At the r2SCAN+rVV10 level, WTeSe (P-6m2) shows a volume per atom of 23.0 A^3/atom.
According to r2SCAN, La2Co3RuSi4 (P-4m2) has a volume per atom of 16.6 A^3/atom.
According to r2SCAN+rVV10, LiHg2Cl5 (P1) has a volume per atom of 24.6 A^3/atom.
According to r2SCAN+U, LiVF4 (P21/c) has a volume per atom of 10.8 A^3/atom.
According to r2SCAN, TaO(PO4) (Cc) has a volume per atom of 12.7 A^3/atom. Experiment gives TaO(PO4) (P21/c) a volume of 14.08 Å³/atom (diffraction).
According to r2SCAN, Th2Ni17-type Y2Co17 has a volume per atom of 12.6 A^3/atom.
According to r2SCAN, Mn6Co5Ir (Immm) has a volume per atom of 11.9 A^3/atom.
According to r2SCAN, RbV3O6(SeO3)2 (P63) has a volume per atom of 14.0 A^3/atom. In experiments on RbV3O6(SeO3)2 (P63), the volume is 14.05 Å³/atom (293 K, diffraction).
At the r2SCAN+rVV10 level, CsCeSeS (P-6m2) shows a volume per atom of 33.1 A^3/atom.
At the r2SCAN level, Ni14IrPt (Amm2) shows a volume per atom of 11.3 A^3/atom.
According to r2SCAN, Ce2PdS4 (Fdd2) has a volume per atom of 21.9 A^3/atom.
According to r2SCAN+rVV10, TcOF4 (P63/m) has a volume per atom of 14.8 A^3/atom. In the lab, it shows a volume of 15.43 Å³/atom (diffraction).
At the r2SCAN level, Mn3Al (I4/mmm) shows a volume per atom of 13.4 A^3/atom.
According to r2SCAN, Y6Si2Bi (Immm) has a volume per atom of 26.8 A^3/atom.
At the r2SCAN level, Ti2Cu2Au (P4/mbm) shows a volume per atom of 14.7 A^3/atom.
At the r2SCAN level, Cs2RbIrO4 (I-4m2) shows a volume per atom of 21.9 A^3/atom.
According to r2SCAN, CaNi2Ga2 (I4/mmm) has a volume per atom of 16.6 A^3/atom.
According to r2SCAN+rVV10, C11H15N3O6S (P21) has a volume per atom of 8.9 A^3/atom.
At the r2SCAN+rVV10 level, Rb3U2ZrSe6 (C2/m) shows a volume per atom of 30.0 A^3/atom.
According to r2SCAN, RhZnGa (C2/m) has a volume per atom of 13.9 A^3/atom.
At the r2SCAN level, Y2Ir3ZnGa4 (P-4m2) shows a volume per atom of 17.9 A^3/atom.
At the r2SCAN level, Pd6GaBi (P4/mmm) shows a volume per atom of 15.9 A^3/atom.
At the r2SCAN+rVV10 level, CaY2Se4 (Cmcm) shows a volume per atom of 26.6 A^3/atom.
According to r2SCAN+rVV10, CsTlHgCl6 (P312) has a volume per atom of 34.3 A^3/atom.
At the r2SCAN level, LiPd2Au5 (I4/mmm) shows a volume per atom of 16.4 A^3/atom.
According to r2SCAN, KBe4(BO3)3 (P2/c) has a volume per atom of 9.1 A^3/atom. Experiment gives KBe4(BO3)3 (P2/c) a volume of 9.20 Å³/atom (293 K, diffraction).
At the r2SCAN+rVV10 level, SrInSe2 (P4/mmm) shows a volume per atom of 27.9 A^3/atom.
At the r2SCAN level, RbNa2PuF6 (R3) shows a volume per atom of 16.6 A^3/atom.
According to r2SCAN, Sn3P4 (C2/m) has a volume per atom of 23.0 A^3/atom.
At the r2SCAN level, CrFeP (P21/m) shows a volume per atom of 11.7 A^3/atom. In the lab, CrFeP (Pnma) shows a volume of 11.55 Å³/atom (diffraction).
At the r2SCAN level, Sc4Ta2C3S3 (C2/c) shows a volume per atom of 14.4 A^3/atom.
According to r2SCAN, VPt3 (Pmmn) has a volume per atom of 14.7 A^3/atom. As measured, VPt3 (Pm-3m) has a volume of 14.59 Å³/atom (diffraction).